{"formula": "Ti2SnB", "sg": "P63/mmc", "xc": "r²SCAN", "cell volume per atom [Å³ per atom]": 16.0}
{"formula": "Li6NCl3", "sg": "I4/m", "xc": "r²SCAN+D4", "cell volume per atom [Å³ per atom]": 15.2}
{"formula": "Li4RhH4", "sg": "I4/m", "xc": "GGA-PBEsol", "cell volume per atom [Å³ per atom]": 8.7, "measured": "volume = 9.18 Å³/atom (diffraction)"}
{"formula": "Sr2CrSbO6", "sg": "R-3", "xc": "r²SCAN", "cell volume per atom [Å³ per atom]": 12.2}
{"formula": "BaNi2Ge", "sg": "Pmmn", "xc": "r²SCAN", "cell volume per atom [Å³ per atom]": 20.5}
{"formula": "ordered In0.5Al0.5Se", "sg": "R3m", "xc": "r²SCAN+rVV10", "cell volume per atom [Å³ per atom]": 27.0}
{"formula": "ZrRuTe", "sg": "F-43m", "xc": "r²SCAN+rVV10", "cell volume per atom [Å³ per atom]": 20.6}
{"formula": "KI3Cl2", "sg": "C2", "xc": "r²SCAN+rVV10", "cell volume per atom [Å³ per atom]": 36.5}
{"formula": "Nb2NS2", "sg": "P-3m1", "xc": "DFT-LDA", "cell volume per atom [Å³ per atom]": 15.2}
{"formula": "Zr3TcOs2", "sg": "Immm", "xc": "r²SCAN", "cell volume per atom [Å³ per atom]": 17.5}
{"formula": "LiPdAgH3", "sg": "P3m1", "xc": "r²SCAN", "cell volume per atom [Å³ per atom]": 9.1}
{"formula": "HfPd3", "sg": "Pm-3m", "xc": "r²SCAN", "cell volume per atom [Å³ per atom]": 15.8, "measured": "HfPd3 (P63/mmc): volume = 15.57 Å³/atom (diffraction)"}
{"formula": "Rb2KCoF6", "sg": "Fm-3m", "case": "no spin", "xc": "r²SCAN+U", "cell volume per atom [Å³ per atom]": 16.3}
{"formula": "Cs2PbF4", "sg": "I4/mmm", "xc": "r²SCAN", "cell volume per atom [Å³ per atom]": 24.8}
{"formula": "LaAuO2", "sg": "R-3m", "xc": "r²SCAN", "cell volume per atom [Å³ per atom]": 19.4}
{"formula": "TlPbSeCl", "sg": "P4/nmm", "xc": "r²SCAN+rVV10", "cell volume per atom [Å³ per atom]": 30.4}
{"formula": "HoCuAs2", "sg": "P4/nmm", "xc": "r²SCAN", "cell volume per atom [Å³ per atom]": 18.4, "measured": "volume = 18.34 Å³/atom (diffraction)"}
{"formula": "CsTiCl3", "sg": "P-6m2", "xc": "GGA-PBE", "cell volume per atom [Å³ per atom]": 28.9}
{"formula": "Mg2Ni3P", "sg": "R-3m", "xc": "r²SCAN", "cell volume per atom [Å³ per atom]": 12.6}
{"formula": "Au3Cd", "sg": "I4/mmm", "xc": "r²SCAN", "cell volume per atom [Å³ per atom]": 18.0, "measured": "Au3Cd (P4/mmm): volume = 17.46 Å³/atom (diffraction)"}
{"formula": "Hg5O", "sg": "P-3m1", "xc": "r²SCAN+rVV10", "cell volume per atom [Å³ per atom]": 20.4}
{"formula": "N3Cl", "sg": "Cmc21", "xc": "r²SCAN+D4", "cell volume per atom [Å³ per atom]": 18.9}
{"formula": "MgIn2Se4", "sg": "R-3m", "xc": "HSE", "cell volume per atom [Å³ per atom]": 28.9}
{"formula": "BN", "sg": "R3m", "xc": "optB86b-vdW", "cell volume per atom [Å³ per atom]": 8.9, "measured": "BN (F-43m): volume = 5.91 Å³/atom (diffraction)"}
{"formula": "YScTe2", "sg": "R-3m", "xc": "r²SCAN", "cell volume per atom [Å³ per atom]": 27.4}
{"formula": "NaBaCu2Sb2", "sg": "P-3m1", "xc": "r²SCAN", "cell volume per atom [Å³ per atom]": 26.4}
{"formula": "CsK2Au3Sb2", "sg": "R-3m", "xc": "r²SCAN+rVV10", "cell volume per atom [Å³ per atom]": 31.1}
{"formula": "BaIn2Ga2", "sg": "I4/mmm", "xc": "r²SCAN", "cell volume per atom [Å³ per atom]": 26.0}
{"formula": "TcSi", "sg": "P213", "xc": "r²SCAN", "cell volume per atom [Å³ per atom]": 13.3}
{"formula": "LiGe2N3", "sg": "Cmc21", "xc": "GGA-PBEsol", "cell volume per atom [Å³ per atom]": 11.1}
{"formula": "RbBF4", "sg": "Cmcm", "xc": "r²SCAN+rVV10", "cell volume per atom [Å³ per atom]": 17.3, "measured": "RbBF4 (Pnma): volume = 15.61 Å³/atom (diffraction)"}
{"formula": "GaPH3Cl", "sg": "Cm", "xc": "r²SCAN+D4", "cell volume per atom [Å³ per atom]": 16.9}